Computed values

Crystal	Symmetry	System	Theory	Result	lab value
3C-SiC	F-43m	+2.4% uniaxial strain along [001], other dimensions held	WC	effective mass of electrons 0.29 m_e	unstrained SiC (zincblende, F-43m): electron mass 0.31 m_e
sodium hexafluoroantimonate	No. 225	-0.8% uniaxial strain along [110]	PBE0@PBE	theoretical smallest direct gap 8.222 eV	-
FeCaOS	No. 36	at 8 GPa	PBE	V/N 15 Å3/atom	FeCaOS (P63mc) at ambient pressure: volume 17.29 Å³/atom (293 K, diffraction)
Mg$_2$SO	No. 123	-	PBEsol	length of lattice vector a 3.401 Å; unit cell dimension c 4.756 Å; ρ$_{calc}$ 2.917 g/cm3; mean nearest-neighbour distance 2.378 Å; minimum first-shell coordination distance d$_{min}$ of S 2.378 Å; d$_{max}$ from S to its first coordination shell 2.405 Å	-
SnTi$_2$PbO$_6$	No. 123	-	HSE06	theoretical smallest direct gap 2.325 eV	-
iron chromite	No. 227	-	PBEsol	formation energy per atom -1.7 eV/atom	formation enthalpy -1445.5 kJ/mol (chromite, 298.15 K)
VTa$_2$Si$_3$C$_6$	No. 156	-	PET-OMAD-S (machine-learned potential)	V/N 12 Å3/atom	-
AlZnScC$_2$	No. 115	at 4 GPa	PBEsol	V/N 13 Å3/atom	-
CrCoNi2B4	Pm	+1.5% biaxial strain in the (001) plane	PBE	electronic density of states near the Fermi level (within about 0.2 eV) 0.459 states/eV per atom; strain energy 3.999 meV per atom; average of the two in-plane principal stresses (tension taken as positive) 5.584 GPa	-
AgCdVO4	Pnma	-3.6% uniaxial strain along [001], other dimensions held	SevenNet-0 (machine-learned potential)	strain energy 6.849 meV per atom; uniaxial stress (+ tensile, − compressive) -4.394 GPa	-
Al$_3$Ga$_2$	No. 12	-1.2% biaxial strain in the (001) plane	PET-MAD-S 1.6 (machine-learned potential)	strain energy 1.107 meV per atom; average of the two in-plane principal stresses (tension taken as positive) -0.957 GPa	-
Si2CO2	I-4m2	-	PBE+D3(BJ)	lowest q = 0 optical phonon frequency ν$_{opt}$ (minus sign if imaginary) 265.6 cm⁻¹; one-third of the trace of the high-frequency dielectric tensor 3.865; long-wavelength index of refraction (isotropic average) 1.966; optical anisotropy Δn (n$_e$ − n$_o$) -0.244	-
Zn$_6$MgO$_7$	No. 12	+1.2% uniaxial strain along [010]	PBEsol	theoretical smallest direct gap 1.182 eV	-
Al$_5$Ni$_3$CoRu	No. 38	-	PET-OMat-S (machine-learned potential)	bulk modulus K 167 GPa	-
Pt$_4$MgAu	No. 174	-	PBEsol	electronic density of states near the Fermi level (within about 0.2 eV) 0.681 states/eV per atom	-
LiNa$_3$Cl$_3$I	No. 160	+1% biaxial strain in the (0001) plane	PBEsol	length of lattice vector a 4.060 Å; unit cell dimension c 39.32 Å; ρ$_{calc}$ 2.744 g/cm3; mean nearest-neighbour distance 2.817 Å; minimum first-shell coordination distance d$_{min}$ of I 3.104 Å; d$_{max}$ from I to its first coordination shell 3.104 Å	-
HfSiC$_2$	No. 186	-	PBE	ρ$_{calc}$ 7.188 g/cm3; mean nearest-neighbour distance 1.958 Å; length of lattice vector a 3.371 Å; unit cell dimension c 10.82 Å; ⟨d⟩ from the Hf site to its 4 NNs 2.132 Å	-
Hf2NbCr2N5	R3m	-	MACE-MPA-0 (machine-learned potential)	stiffness matrix element C44 136.6 GPa; polycrystalline Poisson's ratio ν (Hill average) 0.303; speed of sound (longitudinal, polycrystalline) 6.240 km/s; polycrystalline shear wave velocity 3.317 km/s; Debye temperature Θ$_D$ from the average sound velocity 505.9 K	-
silica	No. 5	-3% uniaxial strain along [010], other dimensions held	PBE+D3(BJ)	theoretical smallest direct gap 5.826 eV	unstrained SiO2 (P42/mnm): optical gap 8.75 eV (single crystal, 290 K, optical absorption threshold)
MgSn$_5$O$_6$	No. 6	-	LDA	theoretical smallest direct gap 1.832 eV	-
CdTl$_2$Se$_2$O$_6$	No. 166	-	MACE-MPA-0 (machine-learned potential)	V/N 18 Å3/atom	-
rock-salt HgTe	Fm-3m	-	PBE+D3(BJ)	electronic density of states near the Fermi level (within about 0.4 eV) 0.488 states/eV per atom	-
β-stannous fluoride	No. 19	-	HSE06@PBE	theoretical smallest direct gap 4.811 eV	-
hydrogen	No. 139	-1.2% uniaxial strain along [001]	rev-vdW-DF2	mean nearest-neighbour distance 0.751 Å; mean transverse strain ε$_{trans}$ 0.479 %	-
PbSiGe$_2$	No. 156	+3% biaxial strain in the (0001) plane	PET-OMAD-S (machine-learned potential)	strain energy 15.22 meV per atom; average of the two in-plane principal stresses (tension taken as positive) 2.899 GPa	-
AlB5P6	Cm	-	PBEsol	theoretical band gap E$_g$ 0.9 eV	-
B$_2$NP	No. 156	-	PBE	ρ$_{calc}$ 3.125 g/cm3; mean nearest-neighbour distance 1.699 Å; length of lattice vector a 2.897 Å; unit cell dimension c 4.871 Å; mean radius of the first coordination shell around the boron site 1.762 Å	-
SnGe$_7$Si$_4$	No. 8	-	PET-OMat-S (machine-learned potential)	modulus of rigidity (Hill average) 44.78 GPa; Young's modulus E in the Hill approximation 108.2 GPa	-
ReMoTe$_4$	No. 12	-	rev-vdW-DF2	V/N 25 Å3/atom	-
Sn$_5$S$_2$Se$_2$Te	No. 166	-	PBEsol	formation energy per atom -0.4 eV/atom	-
2H-copper aluminum oxide	No. 194	-	PBEsol	bulk modulus K 182 GPa	CuAlO2 (R-3m): bulk modulus 200 GPa (high-pressure X-ray diffraction)
InGaSbBi	No. 160	-1.5% biaxial strain in the (10-10) plane	PBEsol	unit cell dimension c 22.07 Å; ρ$_{calc}$ 6.560 g/cm3; mean nearest-neighbour distance 2.734 Å; minimum first-shell coordination distance d$_{min}$ of In 2.800 Å; d$_{max}$ from In to its first coordination shell 2.834 Å; strain perpendicular to the (10$\bar{1}$0) plane 1.383 %	-